First-principles data

crystal & space group & case & lab value & theory & remark & result \\
\hline
EuOH & #166 & (0001) in-plane biaxial strain of -4.5%, no out-of-plane cell relaxation & - & r2SCAN & - & largest on-site spin moment 6.022 μ_B; strain energy 51.81 meV/atom; average of the two in-plane principal stresses (tension taken as positive) -15.19 GPa \\
Pt$_{3}$Hg$_{2}$ & #164 & - & - & HSE06 & - & volume 17 Å³ per atom \\
Cu3TaS3Te & R3m & - & - & LDA & - & volume 20 Å³ per atom \\
Pd$_{2}$CuSn & #139 & biaxially strained by -1.5% in the (010) plane & - & r2SCAN+SOC & - & density of states within about 0.2 eV of the Fermi energy 0.385 states/eV per atom; Fermi-surface average of v$_{F}$ 8.086 10⁵ m/s; strain energy 2.055 meV/atom; average of the two in-plane principal stresses (tension taken as positive) -1.417 GPa \\
La$_{2}$IrTe & #166 & - & - & HSE03 & without LO-TO splitting & highest Γ-point phonon frequency 152 cm⁻¹ \\
Pd$_{3}$Sn & #59 & - & - & LDA & - & density of states within about 0.2 eV of the Fermi energy 0.394 states/eV per atom \\
ordered ZnSnAs$_{0.5}$Sb$_{0.5}$Bi & #1 & - & - & SevenNet-l3i5 (machine-learned potential) & - & volume 32 Å³ per atom \\
Al$_{2}$AgCu$_{5}$ & #123 & - & - & MS1 & - & density of states within about 0.2 eV of the Fermi energy 0.294 states/eV per atom \\
MgSnAsSb & R3m & - & - & r2SCAN & - & E$_{f}$ -0.3 eV/atom \\
ordered Hf$_{0.5}$Zr$_{0.5}$Cu$_{2}$ & #216 & - & - & HSE06 & - & calculated band gap E$_{g}$ 0.0 eV \\
CdHg3Te4 & Amm2 & - & - & r2SCANh & - & volume 37 Å³ per atom \\
ordered Sr$_{0.5}$Ca$_{1.5}$Rh$_{3}$Zn & #160 & - & - & SG4 & - & E$_{f}$ -0.3 eV/atom \\
In2CS & I-42d & - & - & PBEsol & - & E$_{f}$ 0.1 eV/atom \\
Zr6AgP2 & P-62m & - & - & PBEsol & - & density of states within about 0.2 eV of the Fermi energy 0.871 states/eV per atom; arithmetic mean of the Voigt and Reuss shear moduli 60.28 GPa; Young's modulus (Voigt–Reuss–Hill average) 157.3 GPa; C$_{11}$ 212.5 GPa; C$_{12}$ 98.83 GPa; C$_{13}$ 100.6 GPa \\
CdGaAlSSe3 & P1 & +2% biaxial strain in the (001) plane, other dimensions held & - & SevenNet-0 (machine-learned potential) & without LO-TO splitting & highest Γ-point phonon frequency 374 cm⁻¹ \\
VCu$_{3}$ & #221 & at the lattice parameters of VIr$_{3}$ & - & optB88-vdW & - & magnetization M 0.8 Bohr magnetons per atom \\
CdPbF6 & R-3 & - & - & r2SCAN & without LO-TO splitting & highest Γ-point phonon frequency 541 cm⁻¹ \\
Mg$_{3}$Cd$_{2}$ZnSe$_{6}$ & #156 & - & - & r2SCAN+D3(BJ)-ATM & - & effective mass of electrons 0.17 m_0 \\
SrCO3 & R32 & - & SrCO3 (Pnma): volume 12.95 Å³/atom (diffraction) & PBEsol & - & volume 14 Å³ per atom \\
Ti$_{2}$NSb & #160 & - & - & vdW-DF3-opt1 & - & volume 14 Å³ per atom \\
ordered WRu$_{3}$Al$_{1.5}$Ga$_{0.5}$ & #107 & - & - & PBEsol & - & volume 14 Å³ per atom \\
cubic double perovskite Sr$_{2}$AlNbO$_{6}$ & - & biaxially strained by +2% in the (111) plane & - & r2SCAN & - & calculated band gap E$_{g}$ 3.3 eV \\
Cd2SnSiBi4 & I-4 & - & - & vdW-DF-C09 & - & E$_{f}$ 0.2 eV/atom \\
ordered Hg$_{0.5}$Zn$_{0.5}$GeTe$_{2}$ & #12 & - & - & r2SCAN+rVV10 & - & density of states within about 0.2 eV of the Fermi energy 0.368 states/eV per atom \\